DFT results

According to rVV10, C30H20OS (space group P-1) has a volume of 10.0 Å³/atom. When it is measured, the volume is 10.65 Å³/atom (298 K, diffraction).
At the MS0 level, GaPdMg (space group I4mm) shows an energy of formation of -0.64 eV/atom.
At the GGA-PBEsol level, TiNb2Ru4Al (space group R-3m) (-2% biaxial strain in the (0001) plane) shows a calculated band gap of 0.00 eV.
At the vdW-DF3-opt2 level, Si3GeC4 (space group Amm2) (at 6 GPa) shows a calculated band gap of 1.96 eV.
According to HSE06 hybrid DFT, Ta5Re3 (space group P4/mmm) has an energy of formation of -0.53 eV/atom.
At the evGW0@PBEsol level, InAu2LaO4 (space group C2/m) shows a calculated band gap of 2.69 eV.
At the HSE06+D3 level, C4F6 (space group R-3m) (+2% biaxial strain in the (0001) plane) (remark: without LO-TO splitting) shows a top optical phonon of 2441 cm-1.
According to HSE06 hybrid DFT, Mn3CoFe4 (space group P4/mmm) has a calculated band gap of 0.00 eV.
At the r2SCAN meta-GGA level, Ru3Ni2Al5 (space group P2/m) (+0.75% biaxial strain in the (001) plane) shows a density of states within about 0.2 eV of the Fermi level of 0.220 states/eV per atom, an energy relative to the unstrained cell of 1.542 meV/atom and a mean in-plane stress, positive in tension of 2.766 GPa.
According to r2SCAN meta-GGA, MnYSb2 (space group P4/nmm) has a volume of 24.3 Å³/atom.
According to BEEF-vdW, C6H8Cl2N2Pd (space group P2/c) (-1% biaxial strain in the (010) plane) has a mean electron mass of 1.76 m_e.
At the MVS level, Al4RuRh2 (space group R3m) (+1% biaxial strain in the (0001) plane) shows a calculated band gap of 0.00 eV.